Computed values

We ran AM05 on TiNbVW (space group #216) (pressure: 6 GPa) and found that its computed energy gap is 0.0 eV.

When Mg2CdZnSe4 (space group #8) is calculated with DFT (PBEsol), the bulk modulus is 52 GPa.

We ran SevenNet-l3i5 (machine-learned potential) on Rb2SnTeO6 (space group R3) and found that its stiffness matrix element C44 is 19.35 GPa, its Voigt-Reuss-Hill Poisson ratio ν_VRH is 0.275, its polycrystalline longitudinal elastic wave velocity vl is 4.168 km s⁻¹, its transverse elastic wave velocity in the polycrystal is 2.323 km s⁻¹ and its Debye temperature ΘD from the average sound velocity is 296.2 K.

We ran r2SCAN meta-GGA on AuAg4 (space group #71) and found that its lowest optical phonon frequency at Γ (imaginary shown as negative) is 51.32 1/cm.

We ran r2SCAN meta-GGA on BeCdGe2Sb4 (space group #82) and found that its E_form is 0.0 eV/atom.

We ran DFT (PBEsol) on TlMgGaI2Br4 (space group #5) and found that its V/N is 33 Å3/atom.

When ZrAuAg2 (space group #25) is calculated with rMGGAC, the DOS within ~0.2 eV of EF is 0.603 states/eV per atom and the average electron speed at the Fermi level is 4.619 10⁵ m/s.

We ran DFT (PBEsol) on HfPd2 (space group #70) and found that its λe-ph is 0.124 and its electron mean free path (EMFP) at 300 K is 21.16 nm.

When Ta2AsP3 (space group P1) is calculated with PET-OMAD-S (machine-learned potential), the transverse elastic wave velocity in the polycrystal is 3.312 km s⁻¹ and the Debye temperature ΘD from the average sound velocity is 432.6 K.

We ran DFT (PBEsol) on Sc4HfTiCo6 (space group #139) and found that its computed energy gap is 0.0 eV.

We ran DFT (PBEsol) on Ba2RuRhGe2 (space group P-4m2) and found that its lowest optical phonon frequency at Γ (imaginary shown as negative) is 72.06 1/cm.

When TaPtIn (space group #216) is calculated with DFT-LDA, the reciprocal of the direction-averaged inverse hole effective mass is 0.232 m0.

We ran r2SCAN meta-GGA on Co2Al2GaSi (space group #74) and found that its lowest optical phonon frequency at Γ (imaginary shown as negative) is 133.3 1/cm.

When KNa2LaI6 (space group #146) is calculated with DFT (PBEsol), the computed energy gap is 3.2 eV.

We ran DFT (PBEsol) on Y2ScInN4 (space group #99) (+1% (001) biaxial strain) and found that its energy relative to the unstrained structure is 2.440 meV/atom and its mean in-plane stress (negative in compression) is 3.096 GPa.

When SrPbP (space group #129) (pressure: 1.5 GPa) is calculated with DFT (PBEsol), the lowest optical phonon frequency at Γ (imaginary shown as negative) is 39.18 1/cm.

We ran DFT (PBEsol) on NaBaAgVSe4 (space group #82) and found that its V/N is 26 Å3/atom.

We ran r2SCAN meta-GGA on AuGa (space group #62) (remark: without LO-TO splitting) and found that its highest Γ-point phonon frequency is 201 1/cm.

We ran SevenNet-l3i5 (machine-learned potential) on KTl2TaO4 (space group #8) and found that its E_form is -1.9 eV/atom.

We ran r2SCAN meta-GGA on Bi4Se3O4 (space group #38) (-2.4% (010) biaxial strain) and found that its V/N is 19 Å3/atom.

We ran rSCAN on CaIn4Sb2 (space group R-3m) (remark: doubtful: it includes the strain energy of another functional's geometry) and found that its E_form is -0.2 eV/atom.

When Ba4AgAs (space group #10) is calculated with HSE06+D3(BJ), the E_form is -0.5 eV/atom.

We ran r²SCAN+rVV10+SOC on SrInSn (space group #186) and found that its V/N is 30 Å3/atom.

We ran HSE06 hybrid DFT on Ta4MoW (space group #65) and found that its DOS within ~0.4 eV of EF is 0.770 states/eV per atom, its highest Γ-point phonon frequency of the simulation cell is 225.9 1/cm and its mixing energy relative to Ta5W and Mo5W in the Cmmm structure is -30.34 meV/atom.

We ran r²SCAN+D3(BJ) on NSe (space group C2/c) (at 0.5 GPa) (remark: without LO-TO splitting) and found that its highest Γ-point phonon frequency is 814 1/cm.

We ran DFT (PBEsol) on Ti4SiC3 (space group #221) and found that its bulk modulus is 206 GPa.

When AgH3N3C3O3Cl (space group R3m) is calculated with DFT (PBEsol) (remark: without LO-TO splitting), the highest Γ-point phonon frequency is 3157 1/cm.

We ran SevenNet-0 (machine-learned potential) on Mg2Si (space group Fm-3m) and found that its V/N is 21 Å3/atom. Experiment gives it a volume of 21.34 Å³/atom (diffraction).

When La2NiInC (space group P4/mmm) is calculated with HSE06 hybrid DFT, the bulk modulus is 81 GPa.

We ran r2SCAN meta-GGA on InAl2NP2 (space group #156) (pressure: 16 GPa) and found that its V/N is 16 Å3/atom.

We ran r2SCAN meta-GGA on WRu2Ni (space group I4/mmm) (on the lattice of WCo2Ni) and found that its avg. NN distance rNN is 2.514 Å and its average distance from the Ru site to its 12 nearest neighbors is 2.528 Å.

When SrN2 (space group #139) is calculated with PET-OMAD-S (machine-learned potential), the bulk modulus is 78 GPa. In the lab, it shows a bulk modulus of 78 GPa (298 K, synchrotron powder XRD in a diamond-anvil cell).